Calculated properties

When CsMgI3 (P63/mmc) is calculated with HSE06, the theoretical band gap E_g is 4.05 eV. Measurements on it find a band gap of 4.8 eV (CsNiCl3 type, approximate value).
We ran r2SCAN on Pt5SiSb (P4/mmm) and found that its ρ_calc is 16.55 g/cm³, its energy above the convex hull of competing phases is 58 meV/atom, its atomization energy per atom is 5.53 eV/atom and its density of states at the Fermi energy is 0.43 per eV per atom.
We ran r2SCAN+rVV10 on the (10-11) surface plane of CaAuSb (P63/mmc) and found that its E_surf is 0.76 J m⁻².
When MnCo3Ga4 (P4/mmm) (j: 0.4, double counting: fixed, bands: pbesol, kelvin: 600) is calculated with PBEsol+DMFT at 600 K with J = 0.4 eV and a fixed double counting, paramagnetic, the charge gap of the paramagnetic DMFT solution is 0.0 eV, the DMFT quasiparticle mass enhancement m*/m_b is 2.17, the γ_DMFT per f.u. is 47.1 mJ/(mol K²), the largest PM-state long-lived site magnetic moment along one axis calculated with DMFT is 1.38 μB and the maximum root-mean-square z component of the instantaneous local moment in DMFT is 2.19 μB.
When La2Zr2O7 (Cmc21) is calculated with G0W0 with spin-orbit coupling, the theoretical band gap E_g is 6.09 eV.
When InGeSe (R-3m) is calculated with optB86b-vdW, the enthalpy of formation is -0.32 eV/atom.
We ran r2SCAN on V5Pt (C2/m) and found that its ρ_calc is 9.21 g/cm³, its energy above the convex hull of competing phases is 49 meV/atom and its density of states at the Fermi energy is 0.65 per eV per atom.
We ran r2SCAN on the (30-32) surface plane of Mg2Sn (P-62m) and found that its E_surf is 0.60 J m⁻².
We ran r2SCAN on DyAl (Pm-3m) (remark: 4f moments left out) and found that its magnetic moment is 0.00 Bohr magnetons per atom.
We ran HSE06 on InAl2N3 (Cmc21) and found that its theoretical minimum direct band gap is 3.07 eV.
We ran r2SCAN on Rh and found that its magnetic moment is 0.00 Bohr magnetons per atom.
When Ba3Rh (Immm) is calculated with r2SCAN, the modulus of elasticity in shear is 8 GPa and the elastic modulus is 20 GPa.
We ran r2SCAN on Mn2VGa (Fm-3m) and found that its ρ_calc is 6.91 g/cm³, its energy above the convex hull of competing phases is -42 meV/atom, its atomization energy per atom is 3.80 eV/atom and its density of states at the Fermi energy is 0.49 per eV per atom.
We ran r2SCAN+DMFT at 600 K on orthorhombic GdTiO3 and found that its magnetic-ion contribution to the states at the poorer edge of the DMFT gap (0 if there is no gap or a wide band sets it) is 84 %.
We ran r2SCAN on Cu2CdGeTeS3 (Cm) and found that its ρ_calc is 5.11 g/cm³, its energy above the convex hull of competing phases is 41 meV/atom and its atomization energy per atom is 3.40 eV/atom.
When Ag2HgGeSe3S (Pmn21) is calculated with r2SCAN+rVV10, the bulk elastic modulus is 51 GPa.
We ran r2SCAN+rVV10 on K2Ag2HfTe4 (C222) and found that its magnetic moment is 0.00 Bohr magnetons per atom.
We ran r2SCAN on ZrMnSi (Pnma) and found that its enthalpy of formation is -0.70 eV/atom.
When the (310) surface plane of Rb2Pb2O3 (I213) is calculated with r2SCAN+rVV10, the E_surf is 0.52 J m⁻².
We ran r2SCAN+U on dolomite-type MnSn(BO3)2 and found that its volume is 10.1 Å3/atom. Experimentally, it has a volume of 10.15 Å³/atom (diffraction).
When Nd10In3Te3 (P-62m) is calculated with r2SCAN, the modulus of elasticity in shear is 31 GPa and the elastic modulus is 79 GPa.
We ran HSE06 on Li2VF5 (C2/c) and found that its theoretical minimum direct band gap is 3.75 eV, its ρ_calc is 3.12 g/cm³ and its energy above the convex hull of competing phases is 7 meV/atom.
When CeCo2Zn (P63/mmc) is calculated with r2SCAN, the volume is 15.8 Å3/atom.
We ran HSE06 on HfZrO4 (P21) and found that its theoretical minimum direct band gap is 5.85 eV.
When Li5Fe5Cr2O12 (C2) is calculated with r2SCAN, the largest atomic magnetic moment is 3.83 μB, the net magnetization is 0.00 T and the energy by which FM order is favored over the best competing order is -57 meV per magnetic atom.
We ran r2SCAN on the (10-11) surface of Ho2Fe3Al (R-3m) and found that its E_surf is 1.68 J m⁻².
When BeGeAs2 (I-42d) is calculated with GW (G0W0 from HSE06), the theoretical band gap E_g is 1.66 eV.
We ran r2SCANh on Cs2CuMnCl6 (C2/m) and found that its theoretical minimum direct band gap is 1.43 eV, its ρ_calc is 3.51 g/cm³ and its energy above the convex hull of competing phases is 6 meV/atom.
When Cd2ZnSe2S (Cmc21) is calculated with GLLB-SC, the theoretical minimum direct gap minus fundamental gap from GLLB-SC is 0.00 eV.
When NaZnAs (P4/nmm) is calculated with HSE06, the theoretical minimum direct band gap is 1.28 eV.
When CsLi2(OH)3 (Cmcm) is calculated with r2SCAN, the volume is 11.7 Å3/atom.
We ran r2SCAN on Ni5Pt2 (C2/m) and found that its magnetic moment is 0.67 Bohr magnetons per atom.